Calculated properties

DFT-r2SCAN predicts that Li2TcSi3 (space group P63/mmc) has a volume of 14.7 A^3/atom.

r²SCAN+rVV10 gives NaSb7Te2 (space group R-3m) a volume of 29.9 A^3/atom.

DFT-r2SCAN gives Y4Al2Te (space group I-42d) a volume of 27.2 A^3/atom.

r²SCAN+rVV10 gives HgGaBSe4 (space group I-4) a volume of 23.4 A^3/atom.

r²SCAN+rVV10 gives PbBi2Po4 (space group R-3m) a volume of 36.5 A^3/atom.

DFT-r2SCAN gives LiNbO3-type magnesium metatitanate (space group R3c) a volume of 10.2 A^3/atom. When MgTiO3 (R-3) is measured, the volume is 10.25 Å³/atom (diffraction).

DFT-r2SCAN gives sodium hydroxide (space group P21) a volume of 9.8 A^3/atom. Experimentally, NaOH (P21/m) has a volume of 10.98 Å³/atom (diffraction).

DFT-r2SCAN gives ordered Zr0.5Ti0.5O2 (space group Cmm2) a volume of 11.8 A^3/atom.